- ZrHfO4 (space group I41/a, tetragonal): DFT (r2SCAN) volume 11.1 Å³/atom
- Ti3RhCo2Ir6 (space group P2/m, monoclinic): PET-OMat-S (machine-learned potential) volume 13.9 Å³/atom
- ZrRhAu (space group I4mm, tetragonal): DFT (r2SCAN) volume 17.6 Å³/atom
- W5RuPt4 (space group P4/mmm, tetragonal): PET-OMAD-S (machine-learned potential) volume 15.0 Å³/atom
- Co2MgSi (space group Immm): r2SCAN+rVV10 volume 11.1 Å³/atom
- Cd3Zn3Te3SSe2 (space group Cm, monoclinic): hybrid DFT (HSE06) volume 28.2 Å³/atom
- Cs2CuAuI6 (space group I4/mmm, tetragonal): DFT (PBEsol) volume 38.2 Å³/atom
- NbCoNi3Ag (space group R3m, rhombohedral): DFT (r2SCAN) volume 12.4 Å³/atom
- Co2Pt2Ni4Si3Ge (space group I4mm, tetragonal): PET-OMat-S (machine-learned potential) volume 12.4 Å³/atom
- Pd2Cu3Ga8 (space group Cmmm, orthorhombic): PET-OMat-S (machine-learned potential) (remark: doubtful: it relaxed to a cell whose proportions differ from the given one's by over 8%) volume 16.5 Å³/atom
- Cd2Hg2ZnSe5 (space group Cm): DFT (PBEsol) volume 27.2 Å³/atom
- Ca2LaAg2Al7 (space group R-3m): DFT (PBEsol) volume 20.1 Å³/atom
- CaIrPtSi2 (space group P4/nmm, tetragonal): DFT (r2SCAN) volume 17.0 Å³/atom
- Ba3CaLa2N4 (space group Pm): rev-vdW-DF2 volume 25.5 Å³/atom
- CaAlSiH (space group P3m1, trigonal): AM05 volume 16.8 Å³/atom
- NiPd7B4 (space group Cm, monoclinic): MACE-MPA-0 (machine-learned potential) volume 12.7 Å³/atom
- Hf2WAl2Ga (space group C2/m, monoclinic): r2SCAN+SOC volume 17.2 Å³/atom
- MgIr4 (space group I4/m): DFT (PBEsol) volume 14.3 Å³/atom
- KRb5Au2Br4 (space group C2/m): hybrid DFT (HSE06) volume 42.5 Å³/atom
- La8Te3S9 (space group C2, monoclinic): PET-OMat-S+D3(BJ) (machine-learned potential) volume 32.1 Å³/atom
- ZrSnTe4 (space group Cmc21, orthorhombic): rev-vdW-DF2 volume 31.6 Å³/atom
- BeTl2SiTe4 (space group I-42m, tetragonal): PET-OMat-S (machine-learned potential) volume 30.6 Å³/atom
- Pd2Pt6Si (space group Immm, orthorhombic): DFT (r2SCAN) volume 14.9 Å³/atom
- Ti2PtS4Se2 (space group Cm, monoclinic): rev-vdW-DF2 volume 19.9 Å³/atom
- Mg5Zr3Ta (space group Imm2, orthorhombic): SG4 volume 21.6 Å³/atom
- AlGa3Se6 (space group Cm, monoclinic): hybrid DFT (HSE06) volume 28.4 Å³/atom
- KInTe2 (space group I4/mcm, tetragonal): PET-OMat-S (machine-learned potential) volume 36.5 Å³/atom [experiment: volume = 33.78 Å³/atom (296 K, diffraction)]
- MgMnSe2 (space group P-4m2, tetragonal): PET-OMat-S+D3(BJ) (machine-learned potential) volume 25.1 Å³/atom
- Fe5CoPd3Pt (space group Pmm2, orthorhombic): PET-OMat-S (machine-learned potential) volume 13.4 Å³/atom
- AlSnO3 (space group P-31m, trigonal): DFT (PBEsol) volume 13.8 Å³/atom
- BTO (space group C2/c, monoclinic): SevenNet-0 (machine-learned potential) volume 18.3 Å³/atom [experiment: BaTiO3 (R3m): volume = 12.83 Å³/atom (diffraction)]
- SrCa2O3 (space group P-3m1, trigonal): hybrid DFT (HSE06) volume 15.0 Å³/atom